lanthanum iridium boride LaIr3B [Pm-3m] by mBEEF => density of states N(E) averaged over approximately EF ± 0.2 eV 0.514 states/eV per atom
rubidium hafnium oxide Rb4HfO4 [I-42m] by r²SCAN => ΔHf -2.14 eV atom⁻¹
potassium plutonium chloride K2PuCl6 [C2/m] by r²SCAN => cell volume per atom 30.3 Å³ per atom; vs measured: volume = 31.14 Å³/atom (diffraction)
Cd2Sn2Se3Te [C2/m], external pressure of 0.5 GPa by PET-OMat-S+D3(BJ) (machine-learned potential) => cell volume per atom 25.5 Å³ per atom
osmium chloride OsCl4 [Cmmm], biaxial ε∥ = +1%, (001) plane by rev-vdW-DF2 => largest local spin magnetic moment μ_spin 1.276 μ_B, elastic strain energy 0.029 meV/atom, mean in-plane stress (negative in compression) 0.330 GPa
calcium gallium selenide Ca2GaSe4 [P21/c] by r²SCAN => ΘD (elastic) 238.2 K
Cs4PtO4 [C2/m], -1.5% biaxial strain in the (001) plane by BLYP => calculated bandgap 0.00 eV
gold tin arsenide AuSnAs [C2] by OFR2 => ΔHf -0.09 eV atom⁻¹
zirconium tin platinum sulfide ZrSn2PtS8 [P3m1] by r2SCAN+rVV10 => mass per unit volume 4.942 g cm⁻³, average nearest-neighbor distance ⟨dNN⟩ 2.523 Å, unit cell dimension a 3.632 Å, unit cell dimension c 22.94 Å, mean bond length between the Sn site and its 6 nearest neighbours 2.564 Å
uranium arsenide UAs [P63/mmc], starting from the NiAs-type structure by r2SCAN+SOC => magnetic moment 1.23 Bohr magnetons per atom
GaHgSbS [R3m] by SevenNet-l3i5 (machine-learned potential) => ΔHf -0.22 eV atom⁻¹
delafossite AlCuO2 [R-3m] by PBEsol+DMFT => max. long-lived d moment (PM state) 0.003 μ_B, instantaneous d-shell moment (maximum over sites) 0.364 μ_B
hcp Cu, (0001) biaxial strain, ε∥ = +4.5%, ε⊥ = 0 by MACE-MPA-0 (machine-learned potential) => minimum optical phonon frequency ω_min at the Γ point (imaginary modes negative) 103.3 cm⁻¹
lanthanum silver antimonide LaAgSb [P63/mmc] by PBEsol => ΔHf -0.82 eV atom⁻¹
scandium manganese germanide ScMnGe [P-62m] by PBEsol+SOC => calculated bandgap 0.00 eV
KHg4Bi3 [P4/mmm] by HSE12s => calculated bandgap 0.00 eV